{"formula": "Ba4AsSe2", "sg": "Cmcm", "case": "(110) surface, 8.7 Å film", "xc": "HSE", "theoretical smallest direct gap [eV]": 0.286}
{"formula": "monoclinic Nb2Sn3S10", "sg": "C2/m", "case": "freestanding sheet, 1 layer", "xc": "HSE06+D3(BJ)", "theoretical smallest direct gap [eV]": 0.635}
{"formula": "orthorhombic YWN3", "sg": "Cmcm", "case": "(001) facet, 9.0 Å film", "xc": "HSE", "theoretical smallest direct gap [eV]": 2.499}
{"formula": "tetragonal Cu2MoSe4", "sg": "I-42m", "case": "freestanding sheet, 1 layer", "xc": "r²SCAN", "theoretical smallest direct gap [eV]": 1.497}
{"formula": "SrTe", "sg": "P63/mmc", "case": "(10-10) surface, 4.0 Å film", "xc": "evGW0@PBEsol", "theoretical smallest direct gap [eV]": 4.104, "lab value": "bulk SrTe (Fm-3m): smallest direct gap 3.6 eV (optical spectroscopy)"}
{"formula": "BaC2", "sg": "C2/c", "case": "(010) surface, 4.7 Å film", "xc": "HSE", "theoretical smallest direct gap [eV]": 3.901}
{"formula": "orthorhombic ordered InTe0.5S0.5", "sg": "Pmn21", "case": "(110) facet, 9.4 Å film", "xc": "GGA-PBEsol", "theoretical smallest direct gap [eV]": 1.187}
{"formula": "GaBAs2", "sg": "P3m1", "case": "(11-20) surface, 3.7 Å film", "xc": "HSE", "theoretical smallest direct gap [eV]": 2.015}
{"formula": "tetragonal BaLaS2F", "sg": "P4/nmm", "xc": "r2SCAN+SOC", "theoretical smallest direct gap [eV]": 0.812}
{"formula": "monoclinic ordered InSe0.75S0.25", "sg": "P2/m", "case": "freestanding sheet, 2 layers", "xc": "HSE12s", "theoretical smallest direct gap [eV]": 2.000, "orientationally averaged effective hole mass (harmonic average) [mₑ]": 5.339}
{"formula": "monoclinic Hf3S3Se2Te", "sg": "Cm", "xc": "HSE06+D3", "theoretical smallest direct gap [eV]": 0.847}
{"formula": "rhombohedral KInSbH", "sg": "R3m", "case": "(11-20) facet, 9.1 Å film", "xc": "HSE", "theoretical smallest direct gap [eV]": 1.783}
{"formula": "Rb2AuCuTe2", "case": "(100) surface slab, about 8 Å thick (on the ordered crystal's own axes), with Cs for the outermost Rb", "xc": "HISS", "theoretical smallest direct gap [eV]": 2.363}
{"formula": "rhombohedral CsPbAs", "sg": "R3m", "case": "(010) facet, 15.3 Å film", "xc": "SG4", "theoretical smallest direct gap [eV]": 0.669}
{"formula": "monoclinic SbS2", "sg": "C2/m", "xc": "GW (G0W0 from r2SCAN)", "theoretical smallest direct gap [eV]": 1.434}
{"formula": "rhombohedral CrS2", "sg": "R3m", "case": "freestanding sheet, 4 layers", "xc": "HISS", "theoretical smallest direct gap [eV]": 0.989}